NaBiHf$_{2}$O$_{6}$ (sodium bismuth hafnium oxide) in No. 123, pressurized to 10 GPa / r2SCAN / theoretical band gap 2.7 eV
Ta$_{4}$VCr$_{2}$N$_{7}$ (tantalum vanadium chromium nitride) in No. 12 / PBEsol (remark: doubtful) / net moment 0.2 μB per atom
beta-H$_{2}$NiO$_{2}$, biaxial ε$_{∥}$ = +0.75%, (0001) plane / r2SCAN+rVV10 / volume 8 Å³ per atom [expt.: unstrained H2NiO2 (P-3m1): volume 7.80 Å³/atom (293 K, diffraction)]
intermetallic AuPdSn$_{2}$ in No. 162 / MACE-MPA-0 (machine-learned potential) / energy of formation -0.4 eV per atom
AlB2-type titanium diboride, strained +2.25% in shear between [0001] and [1$\bar{1}$00] / SevenNet-0 (machine-learned potential) / lowest optical phonon at the zone centre (negative if imaginary) 345.0 cm⁻¹
CdS$_{2}$Te$_{2}$Zn$_{3}$ in No. 115, biaxial ε$_{∥}$ = +1.6%, (001) plane / r2SCAN / mean electron mass 0.12 electron masses
Mn2OsC2 in P4/mbm / PBE / net moment 0.0 μB per atom
Cs$_{2}$TlFeF$_{6}$ (cesium thallium iron fluoride) in No. 225 / LDA / lowest optical phonon at the zone centre (negative if imaginary) -40.98 cm⁻¹